Calculated properties

Within HSE06+BSE, Li7O2Cl3 [I4/mmm] is found to have an Eb^exc of the direct-exciton ground state of 0.828 eV, a lowest dipole-allowed exciton energy of 6.079 eV and a refractive index at 589 nm including excitonic effects of 1.874.
B33 NiTi was studied in r2SCAN+rVV10, where its mean atomic volume equals 13.4 A^3/atom. Experimentally, NiTi (P21/m) has a volume of 13.69 Å³/atom (diffraction).